compound  space group  system  method  remark  result  experiment
rock-salt EuO  -  (1 1 0)-oriented surface, d_slab = 5.3 Å  DFT (PBEsol)  -  nearest-neighbor distance averaged over all atoms 2.411 angstrom; slab thickness d between the centres of the outermost atoms 3.525 angstrom; minimum nearest-neighbour distance 2.336 angstrom  -
Ga3PAs2  Imm2  -  r2SCAN meta-GGA  -  V/N 21.9 Å^3/atom  -
AuRb  Pm-3m  -  DFT (PBEsol)  -  a-axis lattice constant 4.029 angstrom  a = 4.107 Å (diffraction)
TaSiC2  P63mc  nitrogen substituting for carbon (N_C) (next to 4 Ta), site fraction 1/24  DFT (PBEsol)  doubtful: it includes the strain energy of another functional's geometry  substitutional energy -1.98 eV  -
TiPbO2S  P4mm  neutral titanium-on-lead antisite (Ti_Pb), 30-atom simulation cell  DFT (PBE)  -  total spin moment m_s of the cell 1.999 Bohr magnetons; largest local magnetic moment (spin contribution) 0.613 Bohr magnetons  -
GaB3N2P2  Cm  -  DFT (PBE)  -  density of states N(E) averaged over approximately E_F ± 0.4 eV 0.092 states/eV per atom  -
hexagonal NbB2  -  neutral interstitial nitrogen atom (N_i), supercell of 24 atoms, under niobium-rich conditions  DFT (PBEsol)  -  defect formation energy 4.37 eV  -
lautite (CuAsS)  Pnma  Ge substituting for As, 1 in 8  DFT (PBEsol)  -  substitutional energy -0.27 eV  -
SnSb  I-4m2  -  DFT (PBE)  -  V/N 29.9 Å^3/atom  SnSb (Fm-3m): volume = 28.79 Å³/atom (diffraction)
InSe  -  sheet  r²SCAN+D4  -  electron affinity χ 4.09 eV  -
MgCd4ZnS6  Pm  -  MACE-MPA-0 (machine-learned potential)  -  E_f -0.79 eV per atom  -
MgGeN2  P3m1  (11-20)-oriented surface, d_slab = 6.4 Å  DFT (PBEsol)  -  nearest-neighbor distance averaged over all atoms 1.859 angstrom; slab thickness d between the centres of the outermost atoms 5.261 angstrom; minimum nearest-neighbour distance 1.748 angstrom  -